r2SCAN+rVV10 with HSE06 band edges gives In(101)/ZrS2 monolayer (remark: this method failed a lab check: a barrier's change between two contacts, against spectra) an n-type SBH of 0.283 eV and a p-type SBH of 1.70 eV. r2SCAN+rVV10 with HSE06 band edges predicts that Fm-3m Ag(111) on C2/c CaAl4O7(11-1) (remark: this method failed a lab check: a barrier's change between two metals on one substrate) has an n-type SBH of 2.95 eV and a p-type SBH of 2.93 eV. r2SCAN predicts that the ZnS(001)/Au interface has an interfacial energy σ of 0.952 J m⁻². r2SCAN+rVV10 with HSE06 band edges predicts that cubic Ir(111) deposited on trigonal MgCl2(0001) (remark: this method failed a lab check: a barrier's change between two metals on one substrate) has an n-type SBH of 3.00 eV and a p-type SBH of 4.00 eV. r2SCAN predicts that ZnO has a V/N of 11.8 Å³/atom. Measurements on it find a volume of 11.90 Å³/atom (298 K, diffraction). r2SCAN+rVV10 gives rock-salt TiC [Fm-3m] (partner: Ru(0001), face: (1 1 0)) an adhesion energy per unit area on Ru(0001) calculated with r2SCAN+rVV10 of 2.92 J m⁻², a Wad/W_coh with Ru(0001) (r²SCAN+rVV10) of 0.45 and a Ru(0001) interface energy σ_int from r2SCAN+rVV10 of 3.48 J m⁻². r2SCAN+rVV10 with HSE06 band edges predicts that tetragonal RuO2(110) deposited on cubic NaCl(100) (remark: this method failed a lab check: a barrier's change between two metals on one substrate) has an n-type SBH of 3.63 eV and a p-type SBH of 3.06 eV. r2SCAN+rVV10 predicts that Pmn21 WTe2(001) on P-3m1 MgI2(0001) (remark: this method failed a lab check: work of separation) has a separation work of 0.218 J m⁻². r2SCAN+rVV10 predicts that tetragonal ZrO2(001) with a cubic Co(100) overlayer has a shortest interfacial contact distance of 2.03 Å and an interface dipole of -0.159 eV. r2SCAN predicts that LiCuS [P63/mmc] has a modulus of elasticity in shear of 16 GPa and a Young's modulus E of 45 GPa. r2SCAN+U predicts that monoclinic AlFeNa2O4 [P21] has a magnetic moment per atom of 0.00 μB per atom. HSE06 with r2SCAN's spin-orbit shift gives a bilayer with WSSe on top of HfSSe a calculated energy gap of HfSSe of 1.41 eV and a calculated energy gap of WSSe of 1.90 eV.